Calculated properties

MgTe [F4̄3m, no. 216] was studied in r2SCAN+rVV10, from the elastic constants, where its vL (polycrystal) equals 3.85 km/s, its shear-wave speed in the polycrystal equals 1.87 km/s and its Debye characteristic temperature from elastic data equals 192 K.
Within r2SCAN+rVV10, from the elastic constants, AgIn₂AsSe₂ [I4̄m2, no. 119] is found to have a vL (polycrystal) of 3.68 km/s, a shear-wave speed in the polycrystal of 1.69 km/s and a Debye characteristic temperature from elastic data of 185 K.
Sc5Sb2Se [Pnma] was studied in r2SCAN+rVV10, from the elastic constants, where its vL (polycrystal) equals 5.26 km/s, its shear-wave speed in the polycrystal equals 2.94 km/s and its Debye characteristic temperature from elastic data equals 347 K.
LaAl₂Ge₂ [P3̄m1, no. 164] was studied in r2SCAN+rVV10, from the elastic constants, where its vL (polycrystal) equals 5.04 km/s, its shear-wave speed in the polycrystal equals 2.80 km/s and its Debye characteristic temperature from elastic data equals 325 K. In experiments on LaAl2Ge2 (P-3m1), the Debye temperature is 306 K (calorimetric, Cp/T against T² fit below about 8 K).
Zr₃Ge [P4₂/n, no. 86] was studied in r2SCAN, from the elastic constants, where its vL (polycrystal) equals 5.30 km/s, its shear-wave speed in the polycrystal equals 2.89 km/s and its Debye characteristic temperature from elastic data equals 347 K.
Within r2SCAN+U, from the elastic constants, Ba₇La₁₆Cu₄CoPt₄O₄₀ [P1, no. 1] is found to have a vL (polycrystal) of 4.99 km/s, a shear-wave speed in the polycrystal of 2.60 km/s and a Debye characteristic temperature from elastic data of 345 K.
NiTiTeO₆ [P4₂nm, no. 102] was studied in r2SCAN+U, from the elastic constants, where its vL (polycrystal) equals 7.61 km/s, its shear-wave speed in the polycrystal equals 4.14 km/s and its Debye characteristic temperature from elastic data equals 610 K.
Within r2SCAN, from the elastic constants, CaSc₁₆Al₄₇ [I4/mmm, no. 139] is found to have a vL (polycrystal) of 7.89 km/s, a shear-wave speed in the polycrystal of 4.94 km/s and a Debye characteristic temperature from elastic data of 625 K.
Sc₅As₃ [Pnma, no. 62] was studied in r2SCAN+rVV10, from the elastic constants, where its vL (polycrystal) equals 5.86 km/s, its shear-wave speed in the polycrystal equals 3.30 km/s and its Debye characteristic temperature from elastic data equals 404 K.
Within r2SCAN+rVV10, from the elastic constants, Ba₂Sc₂O₅ [Pbam, no. 55] is found to have a vL (polycrystal) of 5.90 km/s, a shear-wave speed in the polycrystal of 3.22 km/s and a Debye characteristic temperature from elastic data of 428 K.
Ba5Ta4O15 [P-3m1] was studied in r2SCAN, from the elastic constants, where its vL (polycrystal) equals 5.23 km/s, its shear-wave speed in the polycrystal equals 2.91 km/s and its Debye characteristic temperature from elastic data equals 393 K.
Sc5S7 [C2/m] was studied in r2SCAN+rVV10, from the elastic constants, where its vL (polycrystal) equals 6.99 km/s, its shear-wave speed in the polycrystal equals 3.89 km/s and its Debye characteristic temperature from elastic data equals 480 K.
zircon-type ScVO₄ [I4₁/amd, no. 141] was studied in r2SCAN, from the elastic constants, where its vL (polycrystal) equals 7.76 km/s, its shear-wave speed in the polycrystal equals 3.54 km/s and its Debye characteristic temperature from elastic data equals 507 K.